SnO2 (space group I-42d), neutral Sn vacancy, 24-atom cell, O-rich by r²SCAN (remark: doubtful) → formation energy 6.8 eV
CoAl2, (001)-oriented film, t ≈ 8 Å, outermost Al atoms replaced with Ga by GGA-PBE → net magnetic moment 0.4 μB per atom
silicon disulfide (space group No. 154) by WC (remark: doubtful: it includes the strain energy of another functional's geometry) → formation energy -0.6 eV per atom [lab value: SiS2 (Ibam): formation enthalpy = -250 kJ/mol (298 K, thermochemical tables)]
alpha-MgH2 (space group P42/mnm), (001) surface, 4.5 Å film by HSE → calculated smallest direct gap 4.255 eV
RhAl3 (space group No. 123), (110) surface, 6.0 Å thin film by GGA-PBEsol → density of states within about 0.2 eV of the Fermi level 0.632 states/eV per atom
CuZnAl4 (space group No. 97) by GGA-PBEsol → density of states within about 0.2 eV of the Fermi level 0.282 states/eV per atom
GeBi2S2Te2 (space group No. 160), isolated sheet, 2-layer-thick film by r²SCAN+rVV10 (remark: doubtful) → electron affinity 5.3 eV
AlBAs2 (space group No. 12) by PET-MAD-S 1.6 (machine-learned potential) → volume 18 Å³ per atom